DFT results

compound	space group	case	method	remark	result	experiment
melt-quenched amorphous AlHfO (atomic ratio Al:Hf:O = 25:12.5:62.5)	-	copper substituting for aluminum (Cu$_\text{Al}$), mean across sites	HSE06	this method missed its lab check; a learned potential made the glass; only 1 of 6 sites gave a value	vertical defect level above E$_v$, charge state 0 to +1 -0.20 eV; vertical trap depth below the conduction band edge for q = 0 → +1 6.17 eV	-
UTaB$_4$	#191	-	r2SCAN	-	b* 1	-
W(110)/orthorhombic perovskite-structured YAlO$_3$(010)	-	-	r²SCAN+rVV10	this method failed a lab check: a work of adhesion's change between two substrates	interfacial work of separation 1.50 J m-2; effective work of adhesion min(W$_{sep}$, 2γ_metal) 1.50 J m-2; equilibrium contact angle 128 deg	-
Hf$_3$SiO$_8$	#121	nitrogen substituting for oxygen (N$_\text{O}$), most favourable growth environment for this defect, position 8i, (x, y, z) = (0.2, 0.2, 0.42)	r²SCAN with HSE06 band edges	-	defect formation energy with E$_F$ halfway between the VBM and CBM 1.19 eV	-
Zr$_2$NiP$_2$	#194	holes	r²SCAN + SOC	The undoped crystal's own electrons and holes change the coefficient by 10 μV/K or more up to 10²¹ per cm³ at 300 K, up to 10²¹ at 600 K and up to 10²¹ at 900 K, and the second set's often at heavier doping and lower temperature too. Those values, of which some even have their sign reversed, hang on the overlap, and on giving electrons and holes the same relaxation time. r2SCAN can close a real gap. HSE06 gives these bands no gap	Seebeck coefficient at 300 K and a carrier concentration of 1e+21 cm⁻³ 2 uV/K	-
YCoSi	#139	-	r²SCAN + SOC	-	orbital moment of Y for c-axis magnetisation -0.005 μB; m$_{orb}$(Y) for M ∥ a -0.005 μB; m$_{orb}$(Co) for M ∥ a 0.029 μB	-
Gd0.75Y1.25WO6	P212121	random alloy	r2SCAN	-	net spin magnetic moment per atom 0.00 μB per atom	-
Ni7Pt3	Pmm2	-	r²SCAN + SOC	-	magnetic anisotropy constant K 1.01 MJ/m³; magnetocrystalline anisotropy (MCA) 0.11 meV per magnetic atom; μ₀H_a 4.0 T; magnetic hardness parameter 1.78; upper bound on (BH)_max 80 kJ/m³	-
K$_2$CaNpSe$_4$	#10	-	r²SCAN+rVV10	-	average Bader charge of K 0.80 e; average Bader charge of Ca 1.50 e; average Bader charge of Np 1.93 e; average Bader charge of Se -1.26 e	-
FrAu3S2	P-3m1	-	r²SCAN+rVV10	-	V$_{zz}$(Au) -48.5 ×10²¹ V/m²; asymmetry parameter η of the Au EFG tensor 0.14; absolute value of the nuclear quadrupole coupling constant of gold 642 MHz; frequency of the uppermost Au NQR line 322 MHz	-
Sc4CoRh2Zn	R-3m	-	r²SCAN + SOC	-	magnetic anisotropy constant K 0.0013 MJ/m³; magnetocrystalline anisotropy (MCA) 0.0011 meV per magnetic atom	-
Sc$_4$MgC$_2$Se	#187	-	r2SCAN	-	unscreened plasma frequency 1.36 eV; square root of the mean-square Fermi velocity 2.28 ×10⁵ m/s; electrical resistivity times electron MFP 70.2 ×10⁻¹⁶ Ω m²; minimum plasma frequency 0.32 eV; largest principal value of ω$_p$ 1.64 eV; best-axis ρλ 48.1 ×10⁻¹⁶ Ω m²	-
Sc$_3$PbB	#221	electrons	HSE06 + SOC	-	Seebeck coefficient at 300 K and a carrier concentration of 1e+18 cm⁻³ 15 uV/K; Seebeck coefficient at 300 K and a carrier concentration of 1e+19 cm⁻³ 14 uV/K; Seebeck coefficient at 300 K and a carrier concentration of 1e+20 cm⁻³ 5 uV/K; Seebeck coefficient at 300 K and a carrier concentration of 1e+21 cm⁻³ -27 uV/K	-
SrMgB$_2$O$_5$	#14	magnesium on the strontium site (Mg$_\text{Sr}$), in the growth regime where the defect forms most readily	r²SCAN with HSE06 band edges	-	E$_f$(q = +2, E$_F$ = E$_{VBM}$) 0.94 eV; E$_f$(q = +1, E$_F$ = E$_{VBM}$) -0.03 eV	-
Mg$_5$VO$_6$	#12	-	r²SCAN + SOC	-	magnetic anisotropy constant K 0.011 MJ/m³; magnetocrystalline anisotropy (MCA) 0.0076 meV per magnetic atom	-
K2In2RuO6	C2/m	-	r²SCAN shifted to the HSE06 gap	-	coefficient of direct absorption for 589 nm light 34 per μm	-
UIrGa$_5$	#123	193Ir Mössbauer spectrum	r2SCAN	-	iridium quadrupole splitting Δ -0.70 mm/s; V$_{zz}$(Ir) -4.54 ×10²¹ V/m²; asymmetry parameter η of the Ir EFG tensor 0.00	-
TiTaC$_2$	#123	neutral tantalum vacancy (V$_\text{Ta}$), Ta-rich	r2SCAN	-	ΔE$_f$ without atomic relaxation 6.92 eV	-
InTeSe$_3$	#11	holes	r²SCAN + SOC	The undoped crystal's own electrons and holes change the coefficient by 10 μV/K or more up to 10²¹ per cm³ at 300 K, up to 10²¹ at 600 K and up to 10²¹ at 900 K, and the second set's often at heavier doping and lower temperature too. Those values hang on the overlap, and on giving electrons and holes the same relaxation time. r2SCAN can close a real gap. HSE06 gives these bands no gap	Seebeck coefficient at 900 K and a carrier concentration of 1e+21 cm⁻³ 46 uV/K	-
Nb$_2$FeRh$_9$	#123	-	r²SCAN + SOC	-	orbital moment of Nb for c-axis magnetisation 0.002 μB; orbital moment of Fe for c-axis magnetisation 0.060 μB; m$_{orb}$(Nb) for M ∥ a 0.001 μB; m$_{orb}$(Fe) for M ∥ a 0.059 μB	-
Sr4IrGa	C2/c	-	r2SCAN	-	V$_{zz}$(Ir) -26.3 ×10²¹ V/m²; asymmetry parameter η of the Ir EFG tensor 0.17; absolute value of the nuclear quadrupole coupling constant of iridium 519 MHz; frequency of the uppermost Ir NQR line 261 MHz	-
MgTi$_2$CoIr$_2$Al$_2$	#115	-	r²SCAN + SOC	-	magnetic anisotropy constant K -0.41 MJ/m³; magnetocrystalline anisotropy (MCA) -0.29 meV per magnetic atom	-
Y2PtAl3	R-3m	-	r2SCAN	-	V$_{zz}$(Pt) 6.60 ×10²¹ V/m²; asymmetry parameter η of the Pt EFG tensor 0.00	-
VRh$_3$In$_2$	#123	-	r2SCAN	-	total DOS at the Fermi energy 0.50 per eV per atom; unrenormalised electronic heat capacity coefficient 7.08 mJ/(mol K²)	-
RuSbAs	Pmn21	-	HSE06 + SOC	-	Seebeck coefficient S of the undoped material at 300 K 258 uV/K; Seebeck coefficient S of the undoped material at 600 K 147 uV/K; Seebeck coefficient S of the undoped material at 900 K 93 uV/K	-
Sr$_2$FeGeO$_6$	#225	-	r2SCAN	-	spin-wave stiffness 161 meV Å²; exchange stiffness constant 2.3 pJ/m	-
Pnma LaYO3(001) on C2/m BiSe2(100)	-	-	r²SCAN+rVV10 with HSE06 band edges	-	band offset VBM(LaYO$_3$) − VBM(BiSe$_2$) -2.01 eV; band offset CBM(LaYO$_3$) − CBM(BiSe$_2$) 3.58 eV	-
Ba$_4$AsP	#123	-	r²SCAN+rVV10	-	As local moment 0.01 μB	-
NaZn(SO$_4$)F	#15	holes	HSE06 + SOC	-	Seebeck coefficient at 300 K and a carrier concentration of 1e+18 cm⁻³ 690 uV/K; Seebeck coefficient at 300 K and a carrier concentration of 1e+19 cm⁻³ 492 uV/K; Seebeck coefficient at 300 K and a carrier concentration of 1e+20 cm⁻³ 297 uV/K; Seebeck coefficient at 300 K and a carrier concentration of 1e+21 cm⁻³ 128 uV/K	-
RhSbS$_3$	#62	rhodium on the antimony site (Rh$_\text{Sb}$)	HSE06	-	charge-state transition level (0/-) referenced to the VBM 0.42 eV; charge-state transition level (0/-) under the CBM 0.83 eV; charge-state transition level (-/2-) referenced to the VBM 1.02 eV; charge-state transition level (-/2-) under the CBM 0.22 eV	-
ZrCl3	P63/mcm	-	r²SCAN+D3	-	volume per atom 26.5 Å3/atom	ZrCl3 (C2/m): volume 40.84 Å³/atom (diffraction)
Cd$_4$Te$_3$S	#25	-	r²SCAN+rVV10	-	rms vibrational amplitude of Cd in the a direction at 298 K 0.155 Å; RMS atomic displacement (Cd, b axis, 298 K) 0.152 Å; √⟨u_c²⟩ of Cd at 298 K 0.163 Å; rms vibrational amplitude of Te in the a direction at 298 K 0.139 Å; RMS atomic displacement (Te, b axis, 298 K) 0.132 Å; √⟨u_c²⟩ of Te at 298 K 0.143 Å	-